DFT results

GFN1-xTB (tight binding) predicts that WSeS in P$\bar{6}$m2 has a volume of 17.9 Å³/atom.

LDA gives SnGe in P63mc (-1.2% biaxial strain in the (11-20) plane) a lowest optical phonon at the zone centre (negative if imaginary) of 31.11 cm⁻¹.

r2SCAN predicts that lanthanum zinc iron oxide (LaZnFeO$_{4}$) in R3m has a net moment of 0.71 μB/atom.

optB86b-vdW gives Sn$_{2}$S$_{3}$Se in P$\bar{3}$m1 a density of states within about 0.4 eV of the Fermi level of 0.239 states/eV per atom.

rev-vdW-DF2 predicts that Sn$_{2}$Ge$_{2}$S$_{3}$Se$_{3}$ in C2/m (in the unit cell of Pb$_{2}$Ge$_{2}$S$_{3}$Se$_{3}$) has a mean distance to the nearest neighbour of 2.642 Å and a mean distance from the Sn site to its 6 nearest neighbours of 2.779 Å.

r2SCAN gives NaH$_{2}$Sb$_{3}$O$_{9}$ in P$\bar{1}$ a mean electron mass of 0.43 m_e.

PBEsol predicts that intermetallic Mg$_{3}$Bi in Pm$\bar{3}$m has a density of states within about 0.2 eV of the Fermi level of 0.378 states/eV per atom, an elastic constant C11 of 54.57 GPa and an elastic constant C12 of 37.30 GPa.

EAM (force field) gives hexagonal Mg$_{2}$Ni (P = 15 GPa) (remark: doubtful: it relaxed to a cell whose proportions differ from the given one's by over 8%) a volume of 16.4 Å³/atom. Experiment gives Mg2Ni (P6222) at ambient pressure a volume of 17.25 Å³/atom (diffraction).

MACE-MPA-0 (machine-learned potential) gives WNb$_{2}$CN$_{2}$ in No. 156 (remark: without LO-TO splitting) a top optical phonon of 504 cm-1.

HSEsol gives alpha-CsPbI3 in Pm-3m a calculated smallest direct gap of 1.925 eV.

PBEsol gives SiC in R3m a lattice constant a of 2.860 Å, a lattice constant c of 35.53 Å, a density of 3.174 g/cm³, a mean distance to the nearest neighbour of 1.813 Å and a shortest distance from Si to another atom of 1.808 Å. Experimentally, SiC (phase not stated) has a density of 3.21 g/cm³ (platelets).

PBE+D3(BJ) gives In$_{3}$GaSe$_{2}$S$_{2}$ in R3m a calculated smallest direct gap of 0.533 eV.

PET-OMat-S (machine-learned potential) predicts that tungsten carbide (W$_{6}$C$_{5}$) in C2/m has a volume of 11.0 Å³/atom.

PBEsol gives hafnium niobium nitride (Hf$_{3}$Nb$_{5}$N$_{8}$) in Pmm2 a calculated band gap of 0.00 eV.

PBE+U gives Ca3CrGaO6 in R-3c a volume of 12.1 Å³/atom.

LDA gives hafnium zirconium tin sulfide (Hf$_{2}$ZrSnS$_{8}$) in P$\bar{4}$2m (P = 5 GPa) a volume of 18.7 Å³/atom.